First-principles data

[r²SCAN] BaAl2C2 (space group Amm2, orthorhombic): heat of formation = -0.2 eV per atom
[r²SCAN] Bi5Ir3Mo12O48 (space group R3, rhombohedral): magnetic moment per atom = 0.0 μ_B/atom
[r²SCAN+U] Sr2CoUO6 (space group P21/c): heat of formation = -2.9 eV per atom
[r²SCAN] K2Sn2O3 (space group C2/m, monoclinic): average volume per atom = 21 Å3/atom [experiment: K2Sn2O3 (R-3m): volume 21.28 Å³/atom (diffraction)]
[r²SCAN+rVV10, against HSE06's band edges] ilmenite-type ZnTiO3 (space group R-3), N on O's site: peak position of the acceptor luminescence band = 1.93 eV, classical capture barrier = 0.90 eV
[r²SCAN] inverse spinel magnesium ferrite (space group Imma, orthorhombic), (110) surface plane (remark: may be polar): specific surface energy = 1.4 J/m2
[r²SCAN] La2ZnO2Te2 (space group P42/nmc, tetragonal), neutral V_Zn: change in net magnetic moment per vacancy = 0.00 μB
[r²SCAN+rVV10] Rb4Tl2PbHg8CdS16 (space group F222), interstitial Ag: binding energy (BE) of one additional Ag atom = -0.32 eV, partial atomic volume of a single added Ag atom = 26.0 Å³, change in total magnetic moment of the cell on adding one Ag atom = 1 μB
[r²SCAN] LiScNiSn (space group F-43m, cubic): heat of formation = -0.6 eV per atom
[RPBE] Mo3N2 (space group P63/mmc), (10-10) surface, slab: large: ΔE_H (RPBE) = -1.00 eV, ΔE_N (RPBE) = -2.03 eV, DFT-RPBE ΔΔE_ads(H − N) = 1.03 eV
[HSE] CdBeTe2 (space group P-42c): computed Eg^dir = 2.57 eV, computed band gap in the presence of spin-orbit coupling = 2.32 eV
[derived from the study of a defect (r²SCAN, against HSE06's band edges), and from the study of self-trapping (r²SCAN, with the carrier's self-interaction removed)] ZrNb2O7 (space group C2/c, monoclinic): energy change on substituting a proton for a hole = -2.03 eV
[r²SCAN+rVV10] La6Co11Ga3 (space group I-42m, tetragonal): D_calc = 7.52 g/cc, decomposition energy (negative if stable) = 39 meV/atom, E_coh per atom = 4.66 eV per atom, D(EF) = 0.82 per eV per atom
[r²SCAN] Na7AuSi4O12 (space group P1, triclinic): magnetic moment per atom = 0.0 μ_B/atom
[an optimally tuned hybrid (PBE-based, with a spin-orbit correction)] CaMg2Zr3N6 (space group R3m): offset of the lowest direct gap above the band gap, calculated with the optimally tuned hybrid = 0.56 eV
[r²SCAN] Ho2ScRu2Si3 (space group Cmcm, orthorhombic): bulk modulus B0 = 120 GPa
[r²SCAN+rVV10] TeSe2 (space group P-3m1, trigonal): bulk modulus B0 = 31 GPa
[HSE] Ba20OTe19 (space group Cc, monoclinic): computed band gap = 2.3 eV
[vdW-DF3-opt2] tungsten sulfoselenide (WSeS) (space group Pnnm, orthorhombic): interlayer slip barrier per unit area = 3.49 meV Å⁻²
[r²SCAN] barium aluminate (BaAl2O4) (space group P63/mcm, hexagonal): low-frequency dielectric constant = 12
[r²SCAN+rVV10] magnesium carbonate (MgCO3) (space group R32, rhombohedral): average volume per atom = 10 Å3/atom [experiment: MgCO3 (R-3c): volume 9.29 Å³/atom (diffraction)]
[r²SCAN] alpha-bismuth arsenate: bulk modulus B0 = 87 GPa
[r²SCAN+rVV10] Pr3RhTe4 (space group Cc, monoclinic): D_calc = 7.52 g/cc, decomposition energy (negative if stable) = -43 meV/atom
[HSE] CsTaWN4 (space group P-3m1, trigonal): computed band gap = 1.8 eV
[r²SCAN] sillenite Bi12TiO20: modulus of rigidity = 32 GPa, Young's modulus = 81 GPa
[r²SCAN+rVV10] Sc6S7 (space group P-3, trigonal): magnetic moment per atom = 0.0 μ_B/atom
[HSEsol] Li2ZrI6 (space group P42/mnm, tetragonal): magnetic moment per atom = 0.0 μ_B/atom
[r²SCAN] Bi12PdTa3O27F (space group P1, triclinic), (01-1) surface plane (remark: may be polar): specific surface energy = 0.7 J/m2
[r²SCAN+D4] NbS2Cl2 (space group C2/m, monoclinic): D_calc = 3.44 g/cc, decomposition energy (negative if stable) = -49 meV/atom [experiment: density 3.45 g/cm³ (monoclinic, X-ray density)]
[r²SCAN] RbBaCaTeO5F (space group P4/nmm, tetragonal): stabilization energy due to electron self-trapping = 1.22 eV, depth of the electron polaron state below the conduction band minimum = 2.91 eV, self-trapping energy of a metal- or metalloid-centered electron polaron = 1.22 eV
[r²SCAN] Co3BeGe2 (space group P-6m2), no spin: D_calc = 7.28 g/cc, E_coh per atom = 4.22 eV per atom, D(EF) = 0.97 per eV per atom
[r²SCAN+rVV10] Zn6Ga5SbSe16 (space group P-4): heat of formation = -0.7 eV per atom